First-principles data

PBE predicts that an isolated sheet of Nb2Se3Te (in-plane ε_xx = ε_yy = +1%) has an average nearest-neighbor distance of 2.645 Å, a separation of the outermost nuclei along the surface normal of 3.563 Å, a d_min(Se–first shell) of 2.601 Å and a distance from Se to its farthest first-shell neighbor of 2.640 Å. PBE+D3 predicts that InGaPAs [P1] (P1 order with 58% unlike pairs) has a theoretical electronic band gap of 0.21 eV. PBE predicts that Al6Fe6Tb [Immm] has a ΔE_f of -0.38 eV per atom. PBE predicts that CrV3O8 [C2/m] (+1.5% (100) biaxial strain) has a density of states within about 0.4 eV of the Fermi energy of 0.468 states/eV per atom, a spin polarisation in the vicinity of the Fermi level of 86.75 %, a highest spin magnetic moment among all atomic sites of 2.529 μ_B, an energy relative to the unstrained structure of 3.941 meV/atom and an average in-plane stress (σ_xx + σ_yy)/2 (tensile > 0) of 4.370 GPa. r2SCAN gives TiWO4 [Cmmm] (+3% strain applied along the [010] axis) a density of states within about 0.2 eV of the Fermi energy of 0.569 states/eV per atom. GLLB-SC predicts that PbGeCl4 [R-3m] (remark: doubtful) has a hole eff. mass (directional harmonic avg.) of 1.423 mₑ. GFN1-xTB (tight binding) gives fcc iridium [Fm-3m] an arithmetic mean of the Voigt and Reuss shear moduli of 109.6 GPa, an E_VRH of 280.6 GPa, an elastic stiffness coefficient c11 of 351.2 GPa, an elastic stiffness coefficient c12 of 143.5 GPa and an elastic stiffness coefficient c44 of 113.6 GPa. Experiment gives it a shear modulus of 210 GPa (fcc, 298 K, annealed), a Young's modulus of 520 GPa (291 K), a C11 of 580 GPa (fcc, 298 K), a C12 of 242 GPa (single crystal, 300 K) and a C44 of 256 GPa (single crystal, 300 K). HSE06@PBE gives Ag2KAsO4 [I-42m] (+3% strain applied along the [110] axis) a theoretical smallest valence-to-conduction band gap at the same k-point of 2.674 eV. RPBE gives Cu2O [Pn-3m] (+1.6% biaxial strain in the (001) plane) an energy relative to the unstrained structure of 0.529 meV/atom and an average in-plane stress (σ_xx + σ_yy)/2 (tensile > 0) of 0.328 GPa. PBE gives Ni6Fe6DyB6 [C2/m] a ΔE_f of -0.31 eV per atom. r2SCAN predicts that Pb2BiTaO6 [R-3] has a unit cell dimension a of 6.114 Å, a c lattice constant of 14.01 Å, a volumetric mass density of 9.891 g/cm³ and an average nearest-neighbor distance of 2.150 Å. SevenNet-l3i5 (machine-learned potential) gives TaTbSrBaO6 [F-43m] a minimum optical phonon frequency ω_min at the Γ point (imaginary modes negative) of -145.9 cm-1. r²SCAN+D3(BJ) gives elemental bismuth [P63/mmc] a density of states within about 0.2 eV of the Fermi energy of 0.644 states/eV per atom and a Fermi velocity averaged over the Fermi surface of 11.43 10⁵ m/s. PBEsol gives Ga3Sb2As [P3m1] a density of states within about 0.2 eV of the Fermi energy of 0.040 states/eV per atom. EAM (force field) gives Ni2CoPt [R3m] an average volume per atom of 11.9 Å³ per atom. PBEsol predicts that MnFePtCo [Pmmm] (-0.5% biaxial strain in the (100) plane) has a distance from Mn to its farthest first-shell neighbor of 2.573 Å. LDA predicts that PtTiTe4 [P2/m] has a ΔE_f of -0.41 eV per atom. PBEsol gives cristobalite-type boron arsenate [I-4] (-1.5% (001) biaxial strain) a theoretical electronic band gap of 4.37 eV. PBE predicts that CuPt-ordered Ga2PAs [R3m] (-0.75% biaxial strain in the (11-20) plane) has an average volume per atom of 22.4 Å³ per atom. PET-OMat-S (machine-learned potential) predicts that SnPb3S4 [P4/mmm] (+0.8% (110) biaxial strain) has an average volume per atom of 26.9 Å³ per atom. PBE gives SnGa2V9 [Pmmm] a theoretical k-mesh bandgap (can be wider than the actual bandgap, values under 0.1 eV given as 0) of 0.00 eV. PBEsol gives AlCo2O4 spinel a total magnetic moment per atom of 1.00 Bohr magnetons per atom. PBE predicts that SnZr2SrBa2O9 [P3m1] has a unit cell dimension a of 5.937 Å, a c lattice constant of 7.262 Å, a volumetric mass density of 6.049 g/cm³, an average nearest-neighbor distance of 2.262 Å, a d_min(Sr–first shell) of 2.903 Å and a distance from Sr to its farthest first-shell neighbor of 2.977 Å. SevenNet-l3i5 (machine-learned potential) gives bismuth scandium oxide [Pnma] (+3% strain applied along the [100] axis) an energy relative to the unstrained structure of 6.214 meV/atom and a uniaxial stress (tension positive) of 5.003 GPa. PBEsol gives Fe3Mn3HfGe6 [P2] (+2% strain applied along the [100] axis) an average volume per atom of 13.4 Å³ per atom. PBE predicts that AlGa3P4 [R3m] has a m_e* of 0.42 mₑ. PBEsol predicts that AlInCu2Se4 [I-4] (remark: doubtful: the gap is so narrow that the bands may be inverted) has a m_e* of 0.04 mₑ. r2SCAN predicts that Sr2BaGe3O9 [P4/mmm] (+4.5% (110) biaxial strain) has a unit cell dimension a of 3.901 Å, a c lattice constant of 12.06 Å, a volumetric mass density of 6.114 g/cm³, an average nearest-neighbor distance of 2.107 Å, a d_min(Ba–first shell) of 2.672 Å and a distance from Ba to its farthest first-shell neighbor of 2.880 Å. MACE-MPA-0 (machine-learned potential) gives Cd2Mg3O5 [Immm] (constrained to the Mg3Zn2O5 lattice) an arithmetic mean of the Voigt and Reuss shear moduli of 103.9 GPa and an E_VRH of 274.7 GPa. PBEsol gives NiAgSrP2 [I-4m2] an average volume per atom of 16.9 Å³ per atom. MACE-MPA-0 (machine-learned potential) gives Ru4GeSi3 [R3] (+0.75% uniaxial strain along [0001]) an energy relative to the unstrained structure of 0.740 meV/atom and a uniaxial stress (tension positive) of 2.305 GPa. PBE+U predicts that Fe3Al2VO8 [C2/m] has a unit cell dimension a of 10.15 Å, a b of 5.886 Å, a c lattice constant of 6.014 Å and a lattice angle β of the conventional cell of 124.4 °.